Calculated properties

Crystal, Space group, System, Functional, Remark, ω_max(Γ) [1/cm], experiment
Tl4As3, R-3m, -, PET-OMat-S (machine-learned potential), without LO-TO splitting, 98, -
tetragonal ordered Sn0.25Ge0.75, P-4m2, -, PET-OMAD-S (machine-learned potential), without LO-TO splitting, 255, -
tetragonal HfAu4S4, I-42m, -, MACE-MPA-0 (machine-learned potential), without LO-TO splitting, 298, -
rhombohedral GaY3O6, R3, -, MACE-MPA-0+D3(BJ) (machine-learned potential), without LO-TO splitting, 597, -
hexagonal dipalladium silicide, P-62m, at 7.5 GPa, DFT-r2SCAN, without LO-TO splitting, 385, -
RbCl, Pm-3m, +1.2% uniaxial strain along [110], SevenNet-l3i5 (machine-learned potential), without LO-TO splitting, 91, "RbCl (Fm-3m): highest zone-centre phonon 118 cm⁻¹ (film, far-infrared transmission)"
rutile MnF2, P42/mnm, -, DFT-PBEsol, without LO-TO splitting, 457, highest zone-centre phonon 476 cm⁻¹ (polarized Raman scattering at room temperature)
ZrHf2NbN4, Cmmm, -, PET-MAD-S 1.6 (machine-learned potential), without LO-TO splitting, 515, -
rhombohedral ordered AlP0.2As0.6Sb0.2, R3m, -, SevenNet-l3i5 (machine-learned potential), without LO-TO splitting, 389, -
gamma-gallium(II) selenide, -, -, DFT (LDA), without LO-TO splitting, 317, "highest zone-centre phonon 307.4 cm⁻¹ (γ, single crystal, 298 K, A1 mode, Raman scattering)"
sulvanite-type copper tantalum sulfide, P-43m, -, DFT-PBE, without LO-TO splitting, 408, "Cu3TaS4 (P-43m): highest zone-centre phonon 413 cm⁻¹ (nanostructure, Raman)"
trigonal AlGaInAs3, P3m1, -, DFT-PBEsol, without LO-TO splitting, 358, -
cubic calcium boride, Pm-3m, -, DFT-PBEsol, without LO-TO splitting, 1289, "highest zone-centre phonon 1291 cm⁻¹ (13 K, Raman scattering)"
GaRu3C, Pm-3m, -, PET-OMat-S (machine-learned potential), without LO-TO splitting, 520, -
tetragonal MoRu2Nb, P4mm, -, DFT-PBEsol, without LO-TO splitting, 214, -
orthorhombic Zr2LaKO6, Pmm2, -, DFT-PBE, without LO-TO splitting, 721, -
InCu3O2, Pmma, -, MACE-MPA-0 (machine-learned potential), without LO-TO splitting, 576, -
beta-MnNi, -, -, DFT-r2SCAN, without LO-TO splitting, 258, -
rhombohedral Au4BeO6, R-3m, -, SevenNet-l3i5 (machine-learned potential), without LO-TO splitting, 548, -
germanium(II) bromide, -, atomically thin sheet, DFT-PBE, without LO-TO splitting, 209, -
InGaTe2, P-3m1, -, PBE+D3(BJ), without LO-TO splitting, 244, -
B1 hafnium monocarbide, -, -, DFT-r2SCAN, without LO-TO splitting, 423, -
InBPAs, R3m, -, DFT (LDA), without LO-TO splitting, 849, -
tetragonal Pd2EuPAs, P4mm, -, SevenNet-l3i5 (machine-learned potential), without LO-TO splitting, 291, -